Simulation summary

Calculations on the (100) surface of monoclinic K2CaSn2S4 in #12 (t_film = 6.5 Å) with r2SCAN yield an ionization energy of 4.36 eV.
With PBEsol, we obtain for a neutral cobalt vacancy in tetragonal SmCoIn5 in #123 (cell size N_atoms = 28) (remark: not the ground state) a mean outward shift of the defect site's first shell of neighbours of -0.003 Å and a largest shift of a host atom of 0.007 Å.
With rev-vdW-DF2, we obtain for monoclinic PdGeS2Te in #12 a volume of 24.1 Å³ per atom.
With r2SCAN, we obtain for the (100) surface of orthorhombic MoPd2 in #63 (t_film = 12.3 Å) a mean distance to the nearest neighbour of 2.733 Å, a distance between the film's outermost nuclei of 11.01 Å and a shortest distance between two atoms of 2.721 Å.
With PBEsol, we obtain for Cu substituting for Fe (site 3 of 3) in MnFe3B4 in Pmm2 (1 in 12) a substitution energy of 1.59 eV.
Calculations on orthorhombic MoSeTe in #58 with PET-MAD-S 1.6+D3(BJ) (machine-learned potential) yield a formation energy of -0.53 eV per atom.
Calculations on the (010) surface of orthorhombic Ta2NbW3 in #65 (t_film = 6.8 Å) with r²SCAN+D3(BJ) yield a density of states within about 0.2 eV of the Fermi level of 0.926 states/eV per atom.
Calculations on the (110) surface of cubic HfNiGe in #216 (t_film = 12.3 Å) with r2SCAN yield an electron affinity of 4.00 eV.
Calculations on palladium incorporated on the indium sublattice in tetragonal CdIn2O4 (cadmium indium oxide) in #141 (1/8 substitution) with HSE06 (remark: doubtful: it includes the strain energy of another functional's geometry) yield a substitution energy of 4.18 eV.
With PBEsol, we obtain for neutral antisite tin on the titanium sublattice in a sheet of ZrTiSnS6 (cell size N_atoms = 36) an ionization energy of 6.43 eV.
With GW (G0W0 from r²SCAN), we obtain for ullmannite-type IrSbSe in #198 a calculated band gap of 1.50 eV.
Calculations on Na3BaCa2Sb2Bi in Amm2 with HSE06 yield an electron effective mass of 0.40 electron masses.
Calculations on ZnIn2S4 in P63mc with HSE06@PBE yield a calculated widest gap near the Fermi level of 1.249 eV and a calculated gap between filled and empty levels of 1.249 eV. In the lab, it shows a band gap of 2.4 eV (hexagonal, powder, UV-vis diffuse reflectance).
With PET-OMat-S (machine-learned potential), we obtain for the (100) surface of tetragonal Sr2MnO3Cl in #129 (t_film = 7.7 Å) a surface energy of 0.65 J/m².
Calculations on neutral antisite tin on the silver sublattice in cubic MgAgSn in #216 (relative to the pure elements, supercell of 24 atoms) with HSE06 (remark: doubtful: it includes the strain energy of another functional's geometry) yield a formation energy of 0.35 eV.
Calculations on the (100) surface of monoclinic MgSnFeF6 in #5 (t_film = 10.5 Å) with r²SCAN+rVV10 yield a magnetic moment of 0.44 μB per atom.